DFT results

| Crystal | Space group | Case | Method | Remark | Result | experimental value |
|---|---|---|---|---|---|---|
| monoclinic LiGaSTe | Cc | - | PET-OMAD-S+D3(BJ) (machine-learned potential) | - | V/N 23.0 A^3/atom | - |
| cubic Al2ScZn | F-43m | - | DFT-LDA | - | V/N 16.2 A^3/atom | - |
| tetragonal NbRuSi2 | P4/nmm | - | HSE06 hybrid DFT | without LO-TO splitting | maximum zone-center phonon frequency (no LO-TO splitting) 396 cm^-1 | - |
| B2 RuSi | - | -3.6% uniaxial deformation along [111], cell otherwise fixed | TASK | - | N(E) within ~0.2 eV of EF 0.067 states/eV per atom | - |
| V4FeW3 | Im-3m | - | OFR2 | - | V/N 13.6 A^3/atom | - |
| cubic LiHfIrSn | F-43m | - | B3PW91 | - | computed direct band gap 3.302 eV | - |
| monoclinic Mg3PBrI2 | Pm | - | r2SCAN meta-GGA | without LO-TO splitting | maximum zone-center phonon frequency (no LO-TO splitting) 416 cm^-1 | - |
| tetragonal BaLaV2O5 | P4/mmm | - | r2SCAN meta-GGA | - | density ρ 6.328 g/cm³; average nearest-neighbour interatomic distance 2.145 Å; lattice constant a 3.961 Å; lattice parameter c 7.661 Å; avg. NN distance at the V site (5 neighbors) 1.992 Å | - |
| rhombohedral MgGeN2 | R-3m | -1% uniaxial strain parallel to [11-20] | PET-OMAD-S (machine-learned potential) | - | average κL at 300 K 21.32 W/m·K; lattice thermal conductivity perpendicular to the c axis at 300 K 23.53 W/m·K; phonon thermal conductivity along the c-axis at 300 K 16.92 W/m·K; Tr(κL)/3 at 300 K with zero isotopic mass variance 22.67 W/m·K | - |
| monoclinic Ba6Bi2SbBr3 | C2/m | - | DFT-LDA | doubtful: it includes the strain energy of another functional's geometry | mixing enthalpy with respect to R-3m Ba2SbBr and R-3m Ba2BiBr 0.343 meV/atom | - |
| orthorhombic Hf6ZnAg5 | Cmm2 | - | DFT (PBEsol) | - | formation energy from the elements -0.14 eV per atom | - |
| rhombohedral Sc2MgSe4 | R3m | - | r2SCAN meta-GGA | - | density ρ 3.883 g/cm³; average nearest-neighbour interatomic distance 2.615 Å; lattice constant a 4.300 Å; lattice parameter c 34.46 Å; mean distance between the Se site and its first-shell neighbors 2.680 Å | - |
| monoclinic CaTi2O5 | C2 | - | MACE-MPA-0 (machine-learned potential) | - | V/N 12.3 A^3/atom | - |
| tetragonal WRu3Cu2 | P4/mmm | - | HSE06 hybrid DFT | - | computed VBM–CBM gap 0.00 eV | - |
| Ca4PCl5 | C2/m | +2% uniaxial strain along [100], other dimensions held | DFT (PBEsol) | - | computed direct band gap 1.849 eV | - |
| hexagonal ZrOsGa | P-62m | - | HSE06 hybrid DFT | - | formation energy from the elements -0.67 eV per atom | - |
| rhombohedral CdGa2SiO6 | R3 | - | DFT (PBEsol) | - | average high-frequency dielectric constant 4.366; n∞ (orientational average) 2.090; extraordinary minus ordinary refractive index -0.020 | - |
| cubic Nb3Rh | Fm-3m | - | MACE-MPA-0 (machine-learned potential) | without LO-TO splitting | maximum zone-center phonon frequency (no LO-TO splitting) 211 cm^-1 | - |
| cubic MoNiAl2 | Fm-3m | (001) plane strained biaxially by +3%, remaining dimensions unchanged | HSE06 hybrid DFT | - | N(E) within ~0.2 eV of EF 0.697 states/eV per atom; mean Fermi speed 4.854 10⁵ m/s; mean in-plane stress (negative in compression) 10.04 GPa | - |
| tetragonal Sr2Cd2SiGe | P4mm | at the lattice parameters of Sr2Mg2SiGe | HSE06 hybrid DFT | without LO-TO splitting | maximum zone-center phonon frequency (no LO-TO splitting) 227 cm^-1 | - |
| monoclinic LuSc3C2F4 | Cm | - | rVV10 | doubtful | orientationally averaged effective hole mass (harmonic average) 1.000 m_0 | - |
| Al6GaP3As4 | R3m | - | DFT (PBEsol) | - | formation energy from the elements -0.47 eV per atom | - |
| trigonal Hf2PtS4Se2 | P3m1 | - | HSE06+D3(BJ) | - | stiffness matrix element C33 52.48 GPa; stiffness matrix element C44 20.16 GPa; Hill-averaged Poisson ratio 0.215 | - |
| orthorhombic Sc3AlO | Pmmm | - | MACE-MPA-0 (machine-learned potential) | - | lowest zone-center optical phonon frequency (negative if imaginary) 141.3 cm^-1 | - |
| monoclinic SnO2 | Cc | - | r2SCAN meta-GGA | - | computed direct band gap 2.868 eV | SnO2 (rutile, P42/mnm): band gap 3.8 eV (powder, UV-vis-NIR diffuse reflectance) |
| rhombohedral SiGe3 | R3m | - | r2SCAN meta-GGA | without LO-TO splitting | maximum zone-center phonon frequency (no LO-TO splitting) 405 cm^-1 | - |
| RuNiCuAl3 | P4mm | - | HSEsol | - | N(E) within ~0.2 eV of EF 0.268 states/eV per atom | - |
| tetragonal Rh2FeAl | P4/mmm | - | HSE06 hybrid DFT | - | shear sound speed (polycrystalline) 3.354 km/s; Debye temperature ΘD from the average sound velocity 470.4 K | - |
| trigonal Ag3Ga3S3Te2Se | P31m | - | r2SCAN+D3(BJ) | - | V/N 24.1 A^3/atom | - |
| orthorhombic GaAl3P3As | Amm2 | - | AM05 | - | computed direct band gap 1.336 eV | - |
| rhombohedral MgZnSc4O8 | R3m | at the lattice parameters of MgZnGa4O8 | vdW-DF-cx | - | computed direct band gap 3.876 eV | - |
| triclinic Ta3VO10 | P1 | - | PET-OMat-S+D3(BJ) (machine-learned potential) | - | shear sound speed (polycrystalline) 3.052 km/s; Debye temperature ΘD from the average sound velocity 445.2 K | - |